DFT results

Formula & Symmetry & Case & measured & Theory & Remark & Result \\
\hline
orthorhombic Cu3AsS4 & Pmn2_1 & - & band gap 1.24 eV & evGW0@r²SCAN & - & computed widest gap near the Fermi level 0.700 eV; computed gap between filled and empty levels 0.285 eV \\
B-Ta2O5 & C2/c & Ir substituting for Ta, 25% Ir & - & r2SCAN & - & net spin moment of the cell 2 μB \\
rhombohedral ScZn2BiO6 & R3 & neutral Sc_Zn (site 1 of 2), relative to the pure elements, supercell of 40 atoms & - & r²SCAN+rVV10 & - & formation energy -5.45 eV \\
monoclinic CaTa2O6 & C2/m & - & CaTa2O6 (phase not stated): band gap 4.0 eV & HSE06 & - & computed band gap 5.90 eV \\
tetragonal CoCu3Al4 & P4/mmm & Zn_Al (next to 6 Al and 8 Cu), sublattice concentration 1/16 & - & PET-OMat-S (machine-learned potential) & - & substitution energy -0.01 eV \\
MgLaPd2Al & P4/nmm & (100) surface, 8.5 Å film & - & MVS & - & work function 3.63 eV \\
tiemannite (HgSe) & - & Hf_Hg, sublattice concentration 1/16 & - & r2SCAN & - & lattice constant a 6.229 Å; mean distance from the doped site to its 4 nearest neighbours 2.539 Å; change in volume per atom 2.177 % \\
Cs2Cu2Cd2Se3S & Cm & - & - & r²SCAN+rVV10 & - & mean electron effective mass 0.31 electron masses \\
tetragonal HfTiIr4Zn2 & P4/mmm & Zr_Ti, sublattice concentration 1/4 & - & HSEsol & doubtful & density of states within about 0.4 eV of the Fermi level 0.098 states/eV per atom \\
monoclinic AlCu & P2_1/m & (0 1 0)-oriented surface, d_slab = 11.9 Å & - & HSE12 & - & density of states within about 0.2 eV of the Fermi level 0.253 states/eV per atom \\
orthorhombic ScNiP & Pnma & (0 0 1)-oriented surface, d_slab = 10.5 Å & - & r2SCAN & - & density of states within about 0.2 eV of the Fermi level 0.531 states/eV per atom \\
tetragonal FeCo2 & P4/mmm & neutral Co_Fe, cell size N_atoms = 24 & - & r2SCAN & - & mean outward shift of the defect site's first shell of neighbours -0.004 Å; largest shift of a host atom 0.019 Å \\